DFT results

At the GGA-PBEsol level, monoclinic Al2GaBP4 (Pm) (remark: without LO-TO splitting) shows a highest phonon wavenumber at q = 0 (without LO–TO splitting) of 657 cm^-1.
According to PET-MAD-S 1.6 (machine-learned potential), trigonal Au3FrS2 (P-3m1) (remark: without LO-TO splitting) has a highest phonon wavenumber at q = 0 (without LO–TO splitting) of 330 cm^-1.
At the rev-vdW-DF2 level, trigonal As2Se3 (P-3m1) (remark: without LO-TO splitting) shows a highest phonon wavenumber at q = 0 (without LO–TO splitting) of 250 cm^-1.
According to MACE-MPA-0 (machine-learned potential), Ti3Mo (P4/nmm) (remark: without LO-TO splitting) has a highest phonon wavenumber at q = 0 (without LO–TO splitting) of 249 cm^-1.
At the MACE-MPA-0 (machine-learned potential) level, tetragonal Ni4Pt3Co (P4/mmm) (remark: without LO-TO splitting) shows a highest phonon wavenumber at q = 0 (without LO–TO splitting) of 235 cm^-1.
At the MACE-MPA-0 (machine-learned potential) level, Zr4RhCu (Cmmm) (remark: without LO-TO splitting) shows a highest phonon wavenumber at q = 0 (without LO–TO splitting) of 197 cm^-1.
At the LDA level, antifluorite Ca2Si (remark: without LO-TO splitting) shows a highest phonon wavenumber at q = 0 (without LO–TO splitting) of 231 cm^-1.
According to optB86b-vdW, orthorhombic IrAsTe (Pmn21) (remark: without LO-TO splitting) has a highest phonon wavenumber at q = 0 (without LO–TO splitting) of 263 cm^-1.
At the SevenNet-0 (machine-learned potential) level, rhombohedral KHBr2 (R-3m) (in the KHCl2 lattice) (remark: without LO-TO splitting) shows a highest phonon wavenumber at q = 0 (without LO–TO splitting) of 1179 cm^-1.
At the PET-MAD-S 1.6 (machine-learned potential) level, trigonal HgCd2Zn3Te6 (P3m1) (remark: without LO-TO splitting) shows a highest phonon wavenumber at q = 0 (without LO–TO splitting) of 193 cm^-1.
At the GGA-PBEsol level, CuAu-type InCuTe2 (remark: without LO-TO splitting) shows a highest phonon wavenumber at q = 0 (without LO–TO splitting) of 177 cm^-1.
At the PET-OMat-S (machine-learned potential) level, tetragonal CoKO2 (P4/nmm) (under biaxial strain of -1% in the (001) plane) (remark: not the ground state; without LO-TO splitting) shows a highest phonon wavenumber at q = 0 (without LO–TO splitting) of 741 cm^-1.
According to GGA-PBEsol, 3R-AlAgO2 ([0001], [11-20] shear strain component = +1.5%) (remark: without LO-TO splitting) has a highest phonon wavenumber at q = 0 (without LO–TO splitting) of 693 cm^-1. In the lab, unstrained AlAgO2 (3-layer polytype, R-3m) shows a highest zone-centre phonon of 711 cm⁻¹ (powder, Raman).
At the GGA-PBEsol level, rhombohedral InScN2 (R-3m) (pressurized to 4 GPa) (remark: without LO-TO splitting) shows a highest phonon wavenumber at q = 0 (without LO–TO splitting) of 597 cm^-1.
According to SevenNet-l3i5+D3(BJ) (machine-learned potential), monoclinic ZnN2F2 (C2/m) (pressurized to 2 GPa) (remark: without LO-TO splitting) has a highest phonon wavenumber at q = 0 (without LO–TO splitting) of 2381 cm^-1.
According to r2SCAN+D3(BJ), NbPt2S2Se4 (P3m1) (remark: without LO-TO splitting) has a highest phonon wavenumber at q = 0 (without LO–TO splitting) of 349 cm^-1.
According to r²SCAN, MgTiRuIr (F-43m) (+2% biaxial strain in the (111) plane, other dimensions held) (remark: without LO-TO splitting) has a highest phonon wavenumber at q = 0 (without LO–TO splitting) of 336 cm^-1.
According to rev-vdW-DF2, ZrPt2Se6 (P-3m1) (remark: without LO-TO splitting) has a highest phonon wavenumber at q = 0 (without LO–TO splitting) of 255 cm^-1.
According to PET-OMAD-S (machine-learned potential), monoclinic Cd2PbSeTe2 (Cm) (remark: without LO-TO splitting) has a highest phonon wavenumber at q = 0 (without LO–TO splitting) of 182 cm^-1.
According to HSE06, tetragonal TiYGe (P4/nmm) (remark: without LO-TO splitting) has a highest phonon wavenumber at q = 0 (without LO–TO splitting) of 280 cm^-1.
At the GGA-PBEsol level, tetragonal GaAuMg4 (I422) (in the Mg4CuGa lattice) (remark: without LO-TO splitting) shows a highest phonon wavenumber at q = 0 (without LO–TO splitting) of 279 cm^-1.
According to SevenNet-l3i5 (machine-learned potential), TaPd2 (Immm) (-1.5% biaxial strain in the (100) plane) (remark: without LO-TO splitting) has a highest phonon wavenumber at q = 0 (without LO–TO splitting) of 211 cm^-1.
At the GGA-PBEsol level, ε-CoSi (+3% axial strain in the [111] direction) (remark: without LO-TO splitting) shows a highest phonon wavenumber at q = 0 (without LO–TO splitting) of 434 cm^-1. As measured, unstrained CoSi (B20 cubic, P213) has a highest zone-centre phonon of 423.4 cm⁻¹ (single crystal, 40 K, inelastic neutron scattering).
At the GGA-PBEsol level, zincblende CdSe (under biaxial strain of +1% in the (110) plane) (remark: without LO-TO splitting) shows a highest phonon wavenumber at q = 0 (without LO–TO splitting) of 166 cm^-1. Experiment gives unstrained CdSe (zincblende, F-43m) a zone-centre TO phonon of 169 cm⁻¹ (300 K).